Computed values

[DFT-r2SCAN] Al2GeO4F2 in Pnma: density = 4.164 g/cm³, mean distance to the nearest neighbour = 1.781 Å, lattice constant a = 8.987 Å, lattice constant b = 8.529 Å, lattice constant c = 4.757 Å, mean distance from the Al site to its 6 nearest neighbours = 1.865 Å [experiment: a = 8.985, b = 8.521, c = 4.755 Å (302 K, diffraction, on the paper's own axes)]
[DFT-PBEsol] cuprite-type Ag2O, +1.6% biaxial strain in the (110) plane, other dimensions held: lowest optical phonon at the zone centre (negative if imaginary) = 43.66 cm⁻¹
[DFT-PBEsol] Nb4AsP3 in C2, -2% biaxial strain in the (010) plane (remark: doubtful): density of states within about 0.2 eV of the Fermi level = 0.145 states/eV per atom
[DFT-PBE] W2PtNi in Pmmm: formation energy = -0.06 eV per atom
[HSE06@PBE] Ag2Al2SeS3 in C2: theoretical smallest direct gap = 2.858 eV
[PET-OMat-S (machine-learned potential)] Ti2TaCo3Ge3 in Amm2: volume = 13.9 Å³ per atom
[DFT-PBE] Mo3Fe3GaGe in Pm, on the lattice of Mo3Fe3SnGe: net magnetic moment = 0.83 μB per atom
[DFT-PBE] PtRu3SiGe3 in Pm: mean distance from the Ru site to its 10 nearest neighbours = 2.720 Å
[r²SCAN0] rutile (TiO2), -2.4% biaxial strain in the (100) plane: theoretical smallest direct gap = 4.586 eV [experiment: unstrained TiO2 (rutile, P42/mnm): smallest direct gap = 3.2 eV]
[DFT-PBE] K2MgFeF6 in C2/m: lattice constant a = 11.32 Å, lattice constant b = 3.217 Å, lattice constant c = 7.767 Å, density = 3.199 g/cm³, mean distance to the nearest neighbour = 2.188 Å, β of the conventional cell = 90.69 °
[DFT-PBEsol] ordered Zr0.5Ti0.5Si in P21/m, +3% biaxial strain in the (100) plane, other dimensions held: mean distance to the nearest neighbour = 2.575 Å, shortest distance from Zr to its first shell of neighbours = 2.679 Å, longest distance from Zr to its first shell of neighbours = 2.878 Å
[DFT-PBEsol] wurtzite CdSe, +0.75% shear strain between [11-20] and [1-100] (remark: without LO-TO splitting): highest zone-center phonon frequency = 190 cm⁻¹
[PBEsol+SOC] ordered Sn0.5Si0.5SSe, sheet, +1.2% biaxial strain in its plane: theoretical band gap = 0.15 eV
[r²SCAN+D3(BJ)] SbCl3 in R-3, at 1 GPa: theoretical smallest direct gap = 3.667 eV
[DFT-PBE] InN: volume = 16.0 Å³ per atom [experiment: volume = 15.39 Å³/atom (diffraction)]
[DFT-PBEsol] YTaCu2Si4 in P4mm, +2.4% biaxial strain in the (110) plane, other dimensions held: mean distance to the nearest neighbour = 2.534 Å, shortest distance from Cu to its first shell of neighbours = 2.372 Å, longest distance from Cu to its first shell of neighbours = 2.634 Å
[WC] NbMn2Al in Fm-3m, spins alternating (110) planes: net magnetic moment = 0.00 μB per atom
[DFT-PBE] CuAu-I-type MnPd: density of states within about 0.4 eV of the Fermi level = 0.478 states/eV per atom, largest spin moment on one atom = 3.799 μB [experiment: MnPd (CuAuI type, P4/mmm): ordered moment = 4.4 μB (for Mn, 298 K, neutron diffraction)]
[DFT-PBE] MgCu3O4 in Pm (remark: doubtful: it includes the strain energy of another functional's geometry): formation energy = -0.85 eV per atom
[MACE-MPA-0 (machine-learned potential)] BaB6 in Pm-3m (remark: without LO-TO splitting): highest zone-center phonon frequency = 1110 cm⁻¹
[DFT-r2SCAN] SbInS2 in P-6m2 (remark: doubtful: it includes the strain energy of another functional's geometry): formation energy = -0.06 eV per atom
[DFT-PBE] ordered Ga0.5Al0.5N in P3m1, P3m1 order with 17% unlike pairs: volume = 11.2 Å³ per atom
[PET-OMAD-S (machine-learned potential)] Ga3PAs2 in I-4m2: volume = 21.8 Å³ per atom
[DFT-PBEsol] Pb2SbAuTe5 in P3m1: density = 8.514 g/cm³, mean distance to the nearest neighbour = 3.025 Å, lattice constant a = 4.303 Å, lattice constant c = 16.68 Å, mean distance from the Pb site to its 6 nearest neighbours = 3.181 Å
[DFT-PBEsol] TaNb5C6 in P-6, -1% biaxial strain in the (0001) plane: volume = 11.8 Å³ per atom
[DFT-r2SCAN] GaVC2 in P3m1, -1% biaxial strain in the (0001) plane (remark: doubtful: the average over energy may be far from the value at the Fermi level itself, and can even change the other way): density of states within about 0.4 eV of the Fermi level = 0.308 states/eV per atom
[rev-vdW-DF2] Pb3C2Ge in P63mc: density = 8.584 g/cm³, mean distance to the nearest neighbour = 2.395 Å, lattice constant a = 3.953 Å, lattice constant c = 20.53 Å, mean distance from the Pb site to its first shell of neighbours = 2.370 Å
[DFT-PBEsol] Ga3P2As in P3m1, +1.6% biaxial strain in the (0001) plane: hole mass (harmonic mean over directions) = 0.185 m_e, energy relative to the unstrained cell = 5.737 meV/atom, mean in-plane stress, positive in tension = 2.776 GPa
[MACE-MPA-0 (machine-learned potential)] ordered Cd0.5Zn0.5O in R-3m: energy relative to the P4/mmm structure = -63.56 meV/atom
[PET-OMat-S (machine-learned potential)] Ta3Al5 in Pmmm, -1% biaxial strain in the (001) plane: volume = 16.2 Å³ per atom
[SevenNet-l3i5 (machine-learned potential)] ordered Na0.5Li1.5CO3 in C2/m: volume = 10.9 Å³ per atom
[DFT-PBEsol] Cs2Ag2TiTe4 in P42/mcm (remark: doubtful): static dielectric constant = 9.7